Computed values

compound & symmetry & method & result & experimental value \\
\hline
WBi & No. 51 & r2SCAN+rVV10 & formation energy 0.07 eV per atom & - \\
WC-type MoP & - & r2SCAN+rVV10 & volume 14.3 Å³ per atom & volume 14.35 Å³/atom (diffraction) \\
GaNbWS$_5$ & No. 2 & r2SCAN+rVV10 & formation energy -0.96 eV per atom & - \\
MgCrAs & No. 129 & r2SCAN+rVV10 & density 4.80 g/cm³; energy above competing phases 61 meV/atom; cohesive energy 3.34 eV/atom; states at Fermi level 0.03 per eV per atom & - \\
Cr$_2$UO$_6$ & No. 136 & r2SCAN+U & calculated band gap 1.05 eV & - \\
MgCdGe$_2$P$_4$ & No. 17 & HSE06, with r2SCAN's spin-orbit correction & calculated band gap in the cell 2.04 eV & - \\
Ag$_3$Ge$_2$ & No. 51 & DFT (r2SCAN) & formation energy 0.04 eV per atom & - \\
ScGaAl$_2$O$_6$ & No. 33 & DFT (r2SCAN) & volume 10.3 Å³ per atom & - \\